Compound & Space group & Functional & Result & expt. \\
\hline
monoclinic perovskite BiMnO3 & C2/c & HSE06 hybrid DFT & computed energy gap 1.66 eV & band gap 0.9 eV (monoclinic distorted perovskite, powder, soft X-ray emission and absorption) \\
rhombohedral CdTeF6 & R-3 & r2SCAN meta-GGA & main component Vzz of the EFG tensor at Cd -2.12 ×10²¹ V/m²; EFG asymmetry parameter η at the Cd site 0.00; main component Vzz of the EFG tensor at Te -1.37 ×10²¹ V/m²; EFG asymmetry parameter η at the Te site 0.00; main component Vzz of the EFG tensor at F 11.5 ×10²¹ V/m²; EFG asymmetry parameter η at the F site 0.21 & - \\
tetragonal Sr10Bi4O3 & I4/mmm & r2SCAN+rVV10 & mean Bader atomic volume of strontium 20.8 Å3; mean Bader atomic volume of bismuth 58.1 Å3; mean Bader atomic volume of oxygen 17.2 Å3 & - \\
monoclinic ScHf3Pt4 & Pm & r2SCAN meta-GGA & G-modulus 43.5 GPa; Young's modulus 120 GPa; transverse contraction ratio 0.38; volumetric mass density 15.2 g/cm^3; modulus of hydrostatic compression 167 GPa; A^U 0.91 & - \\
GdNi3Al9 & R32 & r2SCAN meta-GGA & magnitude of e²qQ/h at the Ni site 2.95 MHz; highest zero-field quadrupole resonance frequency of the Ni nuclei 1.49 MHz & - \\
orthorhombic Ta6NbW & Cmmm & r2SCAN meta-GGA & imaginary part of the interband dielectric function at 3 eV 17; imaginary part of the interband dielectric function at 5 eV 17 & - \\
monoclinic Rb3Ce2BiSe6 & C2/m & r2SCAN+rVV10 & Rb 4p electron count per atom (filled states) 6.0; centroid of the occupied Rb 4p PDOS (E_VBM = 0) -11.73 eV; Ce 5d electron count per atom (filled states) 1.7; Ce 4f electron count per atom (filled states) 1.2; centroid of the occupied Ce 4f PDOS (E_VBM = 0) -0.23 eV; Bi 6s electron count per atom (filled states) 2.0 & - \\
monoclinic Hg2ReO5(OH) & Cm & r2SCAN+rVV10 & average Bader charge of Hg 1.10 e; average Bader charge of Re 2.91 e; average Bader charge of O -0.96 e; average Bader charge of H 0.64 e & - \\
monoclinic Ca2PdGa2 & C2/m & r2SCAN meta-GGA & electronic DOS at the Fermi energy 0.56 per eV per atom & - \\
monoclinic La2Ti2O7 & C2/m & r2SCAN meta-GGA & stiffness coefficient c46 23.9 GPa & - \\
Ni6ZnGe & P-6m2 & r2SCAN meta-GGA & ωp 2.54 eV; √⟨v_F²⟩ 1.98 ×10⁵ m/s; ρλ 16.9 ×10⁻¹⁶ Ω m²; minimum plasma energy ħω_p 1.97 eV; maximum plasma frequency 3.39 eV; product of bulk resistivity and mean free path (ρ0λ) along the optimal axis 10.1 ×10⁻¹⁶ Ω m² & - \\
Ba2YMoO6 & C2/m & r2SCAN+U & minimum Mo–O interatomic distance 1.91 Å; minimum Y–O interatomic distance 2.23 Å; minimum Ba–O interatomic distance 2.84 Å & - \\
monoclinic ScPd8Bi2 & C2/m & r2SCAN meta-GGA & Sc-3d N(EF) per eV per Sc atom 0.42; Pd-4d N(EF) per eV per Pd atom 0.29; Bi-6s N(EF) per eV per Bi atom 0.062; Bi-6p N(EF) per eV per Bi atom 0.52 & - \\
monoclinic Sr4Cu2Au5 & P2/m & r2SCAN meta-GGA & distance between nearest copper atoms 2.37 Å; minimum Cu–Au interatomic distance 2.56 Å; distance between nearest gold atoms 2.81 Å; minimum Sr–Au interatomic distance 3.16 Å & - \\
tetragonal CaMnSi & P4/nmm & r2SCAN+rVV10 & average Bader charge of Ca 1.35 e; average Bader charge of Mn 0.38 e; average Bader charge of Si -1.72 e & - \\
monoclinic Ba2Mg3Ag2 & C2/m & r2SCAN meta-GGA & free-carrier plasma energy without interband screening 3.73 eV; lowest bare plasma energy over all polarisations 3.06 eV; lowest plasmon frequency 8.44 eV; negative of the ratio of the real to the imaginary part of the permittivity at 633 nm 0.83; solar absorptivity of the opaque material 30 %; daylight transmission at 10 nm thickness 35 % & - \\